Calculated properties

CaLa$_2$GeO (space group P4/mmm, tetragonal), on the lattice of CaLa2SnO; WC; electronic density of states near the Fermi level (within about 0.2 eV) 0.865 states/eV per atom
SrMgAl$_4$ (space group P6/mmm, hexagonal), +1% uniaxial strain along [11-20]; vdW-DF-cx; electronic density of states near the Fermi level (within about 0.2 eV) 0.495 states/eV per atom
SrAu$_2$Al$_3$ (space group P6/mmm, hexagonal); MS2; electronic density of states near the Fermi level (within about 0.2 eV) 0.326 states/eV per atom
SrMgCo$_2$Si$_2$ (space group P$\bar{3}$m1, trigonal); HSE; electronic density of states near the Fermi level (within about 0.2 eV) 0.352 states/eV per atom; DOS spin polarization near E$_F$ 1.72 %; maximum spin magnetic moment on a single atom 1.895 μ_B
Ba$_2$Ga$_3$Sn (space group Pmm2, orthorhombic); PBEsol+D3(BJ); electronic density of states near the Fermi level (within about 0.2 eV) 0.544 states/eV per atom
ZrCuInAl (space group Pmmm, orthorhombic); GGA-PBEsol; electronic density of states near the Fermi level (within about 0.2 eV) 0.358 states/eV per atom; Fermi velocity averaged over the Fermi surface 5.718 10⁵ m/s; G$_{VRH}$ 67.12 GPa; VRH-averaged elastic modulus E 168.0 GPa; Drude ħω_p (rms average over x, y and z) 4.592 eV; direction-averaged ρλ 16.11 10⁻¹⁶ Ω m²
TaNbGe (space group Fmmm, orthorhombic), -2% uniaxial strain along [001]; WC; electronic density of states near the Fermi level (within about 0.2 eV) 0.607 states/eV per atom
Sc$_2$TiN$_2$ (space group R$\bar{3}$m, rhombohedral); GGA-PBEsol; electronic density of states near the Fermi level (within about 0.2 eV) 0.410 states/eV per atom; G$_{VRH}$ 48.09 GPa; VRH-averaged elastic modulus E 129.6 GPa; C11 329.2 GPa; C12 76.14 GPa; C13 49.69 GPa
Ti$_2$ZnSn (space group P4/mmm, tetragonal); rMS-RPBEl; electronic density of states near the Fermi level (within about 0.2 eV) 0.985 states/eV per atom; Fermi velocity averaged over the Fermi surface 2.707 10⁵ m/s
TiWPtAl$_3$ (space group Amm2, orthorhombic), -3% uniaxial strain along [010]; HSE; electronic density of states near the Fermi level (within about 0.2 eV) 0.192 states/eV per atom; E$_{strained}$ − E$_{unstrained}$ 6.589 meV per atom; stress along the uniaxial loading direction (positive for tension) -4.810 GPa
Ti$_2$VAu (space group P4$_2$/mmc, tetragonal); optB88-vdW; electronic density of states near the Fermi level (within about 0.2 eV) 0.861 states/eV per atom
Cu$_2$Se (space group C2/m, monoclinic), on the lattice of Cu2Te; r²SCAN+D3(BJ); electronic density of states near the Fermi level (within about 0.2 eV) 0.122 states/eV per atom
CoPdSn$_2$ (space group P$\bar{3}$m1, trigonal); HSE; electronic density of states near the Fermi level (within about 0.2 eV) 0.399 states/eV per atom; Fermi velocity averaged over the Fermi surface 9.020 10⁵ m/s
Ba$_2$CuAuO$_4$ (space group P4/mmm, tetragonal), -3% biaxial strain in the (100) plane; PBEsol+D3(BJ); electronic density of states near the Fermi level (within about 0.2 eV) 0.723 states/eV per atom; maximum spin magnetic moment on a single atom 0.000 μ_B
Ta$_2$Mn$_3$Si (space group R$\bar{3}$m, rhombohedral); HSE; electronic density of states near the Fermi level (within about 0.2 eV) 0.449 states/eV per atom; DOS spin polarization near E$_F$ 34.68 %; maximum spin magnetic moment on a single atom 3.644 μ_B
Cu$_3$Si (space group Pm$\bar{3}$m, cubic); r²SCAN+D3(BJ); electronic density of states near the Fermi level (within about 0.2 eV) 0.266 states/eV per atom; Fermi velocity averaged over the Fermi surface 10.29 10⁵ m/s
SrNb$_2$Pt$_2$ (space group I4/mmm, tetragonal); DFT-LDA; electronic density of states near the Fermi level (within about 0.2 eV) 1.123 states/eV per atom
Ta$_2$Nb$_2$CN (space group P$\bar{3}$m1, trigonal); WC; electronic density of states near the Fermi level (within about 0.2 eV) 0.377 states/eV per atom
TiNb$_2$TaC$_4$ (space group Pmmm, orthorhombic); DFT-LDA; electronic density of states near the Fermi level (within about 0.2 eV) 0.353 states/eV per atom
Hf2Zr2CN3 (space group P3m1); HISS; electronic density of states near the Fermi level (within about 0.2 eV) 0.191 states/eV per atom
BaScAu$_2$ (space group P4/mmm, tetragonal); HSE; electronic density of states near the Fermi level (within about 0.2 eV) 0.691 states/eV per atom; Fermi velocity averaged over the Fermi surface 4.932 10⁵ m/s
Hf$_2$Au$_3$ (space group P4/nmm, tetragonal); LDA (VWN); electronic density of states near the Fermi level (within about 0.2 eV) 0.366 states/eV per atom
VNbN$_2$ (space group Pmm2, orthorhombic); r²SCAN; electronic density of states near the Fermi level (within about 0.2 eV) 0.106 states/eV per atom
ZrCuGa2 (space group P4/nmm); GGA-PBEsol; electronic density of states near the Fermi level (within about 0.2 eV) 0.355 states/eV per atom; G$_{VRH}$ 65.99 GPa; VRH-averaged elastic modulus E 165.7 GPa; C11 201.6 GPa; C12 79.06 GPa; C13 73.42 GPa
RbAgInF6 (space group C2); DFT-LDA (remark: doubtful: the average over energy may be far from the value at the Fermi level itself, and can even change the other way); electronic density of states near the Fermi level (within about 0.2 eV) 0.767 states/eV per atom
AlCu (space group P6/mmm, hexagonal); r²SCAN+D4; electronic density of states near the Fermi level (within about 0.2 eV) 0.284 states/eV per atom
TiZnBi (space group I4/mmm, tetragonal); HSE; electronic density of states near the Fermi level (within about 0.2 eV) 0.414 states/eV per atom; G$_{VRH}$ 48.94 GPa; VRH-averaged elastic modulus E 120.2 GPa; C11 132.6 GPa; C12 51.20 GPa; C13 40.73 GPa
MgPt$_2$In (space group P4/mmm, tetragonal); GGA-PBEsol; electronic density of states near the Fermi level (within about 0.2 eV) 0.256 states/eV per atom; G$_{VRH}$ 62.79 GPa; VRH-averaged elastic modulus E 166.2 GPa; C11 217.7 GPa; C12 115.1 GPa; C13 132.3 GPa
TaWGe$_2$Si$_2$ (space group Cmmm, orthorhombic); HISS; electronic density of states near the Fermi level (within about 0.2 eV) 0.184 states/eV per atom
In (space group I4/mmm); OFR2; electronic density of states near the Fermi level (within about 0.2 eV) 0.410 states/eV per atom; Fermi velocity averaged over the Fermi surface 16.03 10⁵ m/s; Drude ħω_p (rms average over x, y and z) 10.46 eV; basal-plane Drude plasma energy ħω_p 10.44 eV; Drude plasma energy ħω_p along the c axis 10.51 eV; direction-averaged ρλ 7.338 10⁻¹⁶ Ω m²; vs measured: plasma energy 10.9 eV (unrestricted Drude plus two-Lorentz fit)
Ba2TiNbO6 (space group Fm-3m), at 6 GPa; r²SCAN+D3(BJ)-ATM; electronic density of states near the Fermi level (within about 0.2 eV) 0.208 states/eV per atom
GdIr$_2$Ga$_2$ (space group I4/mmm, tetragonal), -1% uniaxial strain along [001]; HSE; electronic density of states near the Fermi level (within about 0.2 eV) 0.381 states/eV per atom; DOS spin polarization near E$_F$ -13.34 %; maximum spin magnetic moment on a single atom 7.147 μ_B; E$_{strained}$ − E$_{unstrained}$ 0.956 meV per atom; stress along the uniaxial loading direction (positive for tension) -1.684 GPa